Calculations on Au2NdGe2 [I4/mmm, No. 139] with rSCAN yield a cell volume per atom of 21 Å³ per atom.
With PET-MAD-S 1.6+D3(BJ) (machine-learned potential), we obtain for ordered Ga$_{0.75}$Al$_{0.25}$P$_{0.25}$As$_{0.75}$ [R3m] ((0001) biaxial strain, ε = -1%) a cell volume per atom of 21 Å³ per atom.
With DFT-PBE, we obtain for TiAl3-type TaPd$_3$ a cell volume per atom of 16 Å³ per atom. In the lab, it shows a volume of 15.01 Å³/atom (diffraction).
With GFN1-xTB (tight binding), we obtain for ordered Sn$_{0.2}$Si$_{0.8}$C [R3m] ((11$\bar{2}$0) biaxial strain, ε = +3.6%) a cell volume per atom of 12 Å³ per atom.
Calculations on C40 TaSi$_2$ with DFT-PBE yield a cell volume per atom of 15 Å³ per atom. Experimentally, it has a volume of 14.47 Å³/atom (diffraction).
Calculations on Sc4IrPtGa2 [R-3m] (+1.6% biaxial strain in the (0001) plane) with PET-OMat-S (machine-learned potential) yield a cell volume per atom of 19 Å³ per atom.
Calculations on ordered Sn$_{0.125}$Ge$_{0.875}$ [Pmm2] with PET-OMat-S (machine-learned potential) yield a cell volume per atom of 26 Å³ per atom.
With DFT-PBE, we obtain for BaPbV$_2$Se$_6$ [P$\bar{6}$m2] (pressure: 4 GPa) a cell volume per atom of 23 Å³ per atom.
With DFT-PBE, we obtain for CdSnS2 [R-3m] a cell volume per atom of 23 Å³ per atom.
With PET-OMat-S+D3(BJ) (machine-learned potential), we obtain for ordered In$_{0.5}$Ga$_{0.5}$Se$_{0.75}$Te$_{0.25}$ [P3m1] ((0001) biaxial strain, ε = +1.5%) a cell volume per atom of 29 Å³ per atom.
With PET-OMat-S (machine-learned potential), we obtain for NaZnHCl2 [Pmmm, No. 47] (P = 5 GPa) a cell volume per atom of 16 Å³ per atom.
With MACE-MPA-0 (machine-learned potential), we obtain for Sc2O3 [R-3c] (at 15 GPa) a cell volume per atom of 11 Å³ per atom. As measured, Sc2O3 (Ia-3) at ambient pressure has a volume of 11.92 Å³/atom (diffraction).
Calculations on VWC [Pmn2$_1$] (under uniaxial strain of +0.8% in the [100] direction) with MACE-MPA-0 (machine-learned potential) yield a cell volume per atom of 12 Å³ per atom.
Calculations on β-Li3PO4 [Pmn21] (+1.6% uniaxial strain along [001]) with MACE-MPA-0 (machine-learned potential) yield a cell volume per atom of 10 Å³ per atom. In experiments on unstrained Li3PO4 (Pmn21), the volume is 9.72 Å³/atom (diffraction).
Calculations on VCo2Ge [Fm-3m] with DFT-PBE yield a cell volume per atom of 12 Å³ per atom.
With GFN1-xTB (tight binding), we obtain for ZrWS$_4$ [P$\bar{6}$m2] (remark: doubtful: it relaxed to a cell whose proportions differ from the given one's by over 8%) a cell volume per atom of 19 Å³ per atom.
Calculations on HgZnSiSe$_2$S$_2$ [P$\bar{4}$] with MACE-MPA-0 (machine-learned potential) yield a cell volume per atom of 25 Å³ per atom.
With DFT-PBE, we obtain for Sn$_3$C$_5$ [P$\bar{4}$3m] a cell volume per atom of 13 Å³ per atom.
With optB88-vdW, we obtain for Sc$_3$V$_3$Bi$_2$ [Amm2] (remark: doubtful) a cell volume per atom of 20 Å³ per atom.
With DFT-PBEsol, we obtain for TiTaVSi$_6$ [P2] (under uniaxial strain of +1% in the [010] direction) a cell volume per atom of 14 Å³ per atom.
Calculations on TiMoPt3Co3 [P-4m2] with MACE-MPA-0 (machine-learned potential) yield a cell volume per atom of 14 Å³ per atom.
Calculations on ZrSi$_2$N$_4$ [Pm] (under uniaxial strain of -3.6% in the [010] direction) with PET-OMat-S (machine-learned potential) yield a cell volume per atom of 12 Å³ per atom.
Calculations on layered hexagonal ScN (initialized in the wurtzite phase) with LAK yield a cell volume per atom of 14 Å³ per atom. In the lab, ScN (Fm-3m) shows a volume of 11.46 Å³/atom (diffraction).
With MACE-MPA-0 (machine-learned potential), we obtain for ordered GaAs$_{0.25}$Sb$_{0.75}$ [Amm2] (Amm2 ordering, 42% unlike pairs) a cell volume per atom of 28 Å³ per atom.